Computed values

crystal & symmetry & system & experimental value & functional & remark & maximum zone-center phonon frequency (no LO-TO splitting) [cm-1] \\
\hline
trigonal ordered Cu2Ge0.5Si0.5O4 & P3m1 & - & - & SevenNet-l3i5 (machine-learned potential) & without LO-TO splitting & 808 \\
orthorhombic Ta2P3 & Pnma & - & - & PET-OMAD-S (machine-learned potential) & without LO-TO splitting & 413 \\
monoclinic NiPtGeSi & Pm & - & - & MACE-MPA-0 (machine-learned potential) & without LO-TO splitting & 361 \\
tetragonal RuIrSi4 & P4/mmm & - & - & PET-OMat-S (machine-learned potential) & without LO-TO splitting & 351 \\
cubic indium(III) nitride & F-43m & under biaxial strain of -1% in the (001) plane & InN (F-43m): highest zone-centre phonon = 457 cm⁻¹ (film, Raman scattering) & PET-OMat-S (machine-learned potential) & without LO-TO splitting & 446 \\
trigonal CdHgZnS3 & P3m1 & under biaxial strain of -2% in the (0001) plane & - & PBE & without LO-TO splitting & 314 \\
orthorhombic lithium zinc phosphate & Pnma & - & - & SevenNet-0 (machine-learned potential) & without LO-TO splitting & 1075 \\
HfMoN2 & P-6m2 & - & - & PBE & without LO-TO splitting & 507 \\
cubic Li2PdAg & Fm-3m & - & - & LDA & without LO-TO splitting & 440 \\
V3Mo & Fm-3m & - & - & r²SCAN & without LO-TO splitting & 288 \\
orthorhombic ScCuSTe & Pmm2 & - & - & r²SCAN & without LO-TO splitting & 379 \\
WC-type molybdenum phosphide & - & under biaxial strain of +1% in the (10-10) plane & unstrained MoP (P-6m2): highest zone-centre phonon = 409 cm⁻¹ (single crystal, Raman at room temperature) & PBE & without LO-TO splitting & 390 \\
GaSbSeTe2 & - & 2D form, with the lattice vectors of InSbSeTe2 & - & MACE-MPA-0 (machine-learned potential) & without LO-TO splitting & 177 \\
beta-silicon nitride & - & under biaxial strain of -0.8% in the (11-20) plane & unstrained Si3N4 (P63/m): highest zone-centre phonon = 1047 cm⁻¹ (Raman) & PBEsol & without LO-TO splitting & 1054 \\
trigonal Mg3S2Se & P3m1 & - & - & PET-OMAD-S (machine-learned potential) & without LO-TO splitting & 362 \\
trigonal GaAl2 & P-3m1 & ε_[0001] = +3%, uniaxial & - & PET-OMAD-S (machine-learned potential) & without LO-TO splitting & 252 \\
cubic Nb3Si & Pm-3m & - & - & r²SCAN & without LO-TO splitting & 292 \\
half-Heusler HfPdSn & F-43m & - & - & LDA & without LO-TO splitting & 198 \\
tetragonal ordered Hf0.5Zr0.5O2 & P-4m2 & under biaxial strain of +0.75% in the (001) plane & - & LDA & without LO-TO splitting & 668 \\
Cd2InVO6 & C2/m & - & - & MACE-MPA-0 (machine-learned potential) & without LO-TO splitting & 716 \\
orthorhombic In2Ga2N3As & Pmm2 & - & - & PET-MAD-S 1.6 (machine-learned potential) & without LO-TO splitting & 548 \\
trigonal vanadium diselenide & P-3m1 & - & - & PBE+D3(BJ) & not the ground state; without LO-TO splitting & 349 \\
orthorhombic Al3AsSb2 & Imm2 & under biaxial strain of +2.4% in the (001) plane & - & LDA & without LO-TO splitting & 337 \\
trigonal ordered MoS0.5SeTe0.5 & P3m1 & external pressure of 6 GPa & - & PBE+D3(BJ) & without LO-TO splitting & 440 \\